Computed values

Formula & Symmetry & Case & Theory & Remark & Result & measured \\
\hline
Cu$_{2}$ZnI$_{4}$ & I-42m, No. 121 & - & r²SCAN & - & E$_{f}$ -0.55 eV atom⁻¹ & - \\
RuCu3Al6 & P3m1 & - & r²SCAN & - & unit-cell parameter a 4.124 angstrom; c 10.07 angstrom & - \\
gamma-gallium monoselenide & - & vanadium atom occupying a Ga lattice site (site 2 of 2), 7.14% V & rVV10 & - & total magnetization of the cell 2.003 μB; largest atomic spin magnetic moment 1.799 μB & - \\
Ta$_{3}$Si & P1, No. 1 & Nb atom occupying a Ta lattice site (4-fold site), 1 in 24 & BEEF-vdW & doubtful: it includes the strain energy of another functional's geometry & substitutional energy -0.06 eV & - \\
ScGeSb$_{3}$Te$_{7}$ & P3m1, No. 156 & Cl atom occupying a Te lattice site (site 6 of 7), 1 in 28 & HSE06 & doubtful: it includes the strain energy of another functional's geometry & substitutional energy 0.01 eV & - \\
AuAlS2 & C2/c & - & PBEsol & - & effective mass of electrons 0.24 m₀ & - \\
Nb$_{2}$Mo & I4/mmm, No. 139 & (001) facet, 9.7 Å film & MACE-MPA-0 (machine-learned potential) & - & specific surface energy 2.07 J/m² & - \\
Hf$_{2}$Zr$_{7}$ & P-62m, No. 189 & (10-10) facet, 7.5 Å film & PBEsol & - & specific surface energy 1.87 J/m² & - \\
SrY2O4 & Fd-3m & In substituting for Y, 1 in 8 & HSE06 & - & computed maximum gap around the Fermi energy 4.773 eV; computed E$_{gap}$ (HOMO-LUMO) 4.773 eV & undoped SrY2O4 (Pnma): band gap = 6.1 eV (vacuum-ultraviolet reflectance) \\
ZrS$_{2}$Br$_{2}$ & C2/m, No. 12 & two-dimensional crystal, 3 layers & HSE06+D3 & - & computed band gap 2.45 eV & - \\
In$_{2}$Ga$_{4}$As$_{3}$Sb$_{3}$ & P31m, No. 157 & - & r²SCAN & - & unit-cell parameter a 7.387 angstrom; c 7.023 angstrom & - \\
In$_{2}$GaTe$_{2}$Se & I4mm, No. 107 & neutral missing Ga atom, 30-atom cell & r2SCAN+D3(BJ) & - & electronic density of states near the Fermi level (within about 0.4 eV) 0.377 states/eV per atom & - \\
RbLiWO$_{4}$ & I-4, No. 82 & - & r²SCAN & - & unit-cell parameter a 5.775 angstrom; c 7.827 angstrom & - \\
Sr$_{3}$Al$_{2}$Hf$_{3}$O$_{12}$ & R3, No. 146 & neutral O self-interstitial, 40-atom cell & DD-RSH-CAM & doubtful: the cells may differ in a second way, such as a distortion that only some of them made, so their differences needn't come from the stated change & computed maximum gap around the Fermi energy 7.106 eV; computed E$_{gap}$ (HOMO-LUMO) 7.106 eV & - \\
AgRhAl₄Cu₄ & P4/m & - & HSE06 & - & electronic density of states near the Fermi level (within about 0.4 eV) 0.200 states/eV per atom & - \\
Mo$_{2}$Mn$_{2}$VCo & C2/m, No. 12 & - & PET-OMat-S (machine-learned potential) & - & B$_{0}$ 234 GPa & - \\
Ir$_{3}$Zn & Imm2, No. 44 & (100) facet, 6.8 Å film & LDA & - & electron work function 4.75 eV & - \\
akimotoite (magnesium metasilicate) & R-3, No. 148 & Rh atom occupying a Mg lattice site, 1 in 14 & r²SCAN & - & unit-cell parameter a 4.734 angstrom; c 13.66 angstrom; average bond length at the dopant site (6 nearest neighbors) 2.146 angstrom; ΔV$_{atom}$/V$_{atom}$ 0.828 % & - \\
Nb$_{2}$Cu & I4/mcm, No. 140 & (101) facet, 3.8 Å film & r2SCAN+SOC & - & electron work function 4.15 eV & - \\
Hf$_{6}$AgSb$_{2}$ & P-62m, No. 189 & (10-10) facet, 20.0 Å film & HSE12s & - & electronic density of states near the Fermi level (within about 0.2 eV) 0.621 states/eV per atom & - \\
Ti$_{2}$WMoTe$_{8}$ & Pmm2, No. 25 & Nb atom occupying a Mo lattice site, 1 in 4 & r2SCAN+rVV10 & - & electronic density of states near the Fermi level (within about 0.4 eV) 0.639 states/eV per atom & - \\
TaRu$_{2}$Ge & - & (100)-cut slab, about 8 Å thick (on the ordered crystal's own axes) & PBEsol & - & electron work function 4.59 eV & - \\
La$_{6}$Ag$_{2}$Zn & P-3m1, No. 164 & - & r²SCAN & - & E$_{f}$ -0.14 eV atom⁻¹ & - \\
SrCaSb & I4/mmm, No. 139 & - & PBEsol & - & elastic stiffness constant C$_{44}$ 22.41 GPa; Voigt-Reuss-Hill Poisson ratio ν$_{VRH}$ 0.201; polycrystalline longitudinal sound velocity 4.072 km/s; speed of sound (shear waves, polycrystal) 2.491 km/s; θ$_{D}$ from the mean sound velocity 254.4 K & - \\